Calculated properties

## Li5ReN4 (Pmmn)
r²SCAN results
Li-projected mean phonon frequency: 403 cm-1
Re-projected mean phonon frequency: 206 cm-1
N-projected mean phonon frequency: 527 cm-1

## La$_{3}$Si$_{2}$O$_{8}$Cl (#15)
r²SCAN results
La-projected mean phonon frequency: 130 cm-1
Si-projected mean phonon frequency: 595 cm-1
O-projected mean phonon frequency: 456 cm-1
Cl-projected mean phonon frequency: 149 cm-1

## LaCrGe$_{3}$ (#194)
r²SCAN results
mean vibrational frequency: 154 cm-1
Debye temp. (from avg. phonon frequency): 296 K
largest gap in the phonon spectrum: 0 cm-1
zero-point energy: 28.7 meV/atom
specific heat c$_{v}$ at 298 K: 0.290 J g⁻¹ K⁻¹
experiment: Debye temperature 253 K (polycrystal, calorimetric, relaxation calorimetry)

## D0a Cu$_{3}$Al
r²SCAN results
Cu-projected mean phonon frequency: 164 cm-1
Al-projected mean phonon frequency: 273 cm-1